Simulation summary

Task: estimate the hybrid DFT (HSE06) result for CdCuAg4 (C2/m) (remark: without LO-TO splitting).
Answer: highest Γ-point phonon frequency 165 1/cm

Q: What does PET-OMat-S (machine-learned potential) give for InPd2Au3 (P-6m2, no. 187) (remark: without LO-TO splitting)?
A: The highest Γ-point phonon frequency is 199 1/cm.

Task: estimate the DFT (PBEsol) result for MoW2TiSi8 (Pmmm, no. 47) (remark: without LO-TO splitting).
Answer: highest Γ-point phonon frequency 436 1/cm

Task: estimate the DFT (PBEsol) result for Cu2O (Pn-3m, no. 224) (-3% uniaxial strain along [110]) (remark: without LO-TO splitting).
Answer: highest Γ-point phonon frequency 658 1/cm
Experiment gives unstrained Cu2O (cuprite, Pn-3m) a highest zone-centre phonon of 605 cm⁻¹ (single crystal, infrared reflectance with Kramers-Kronig transformation).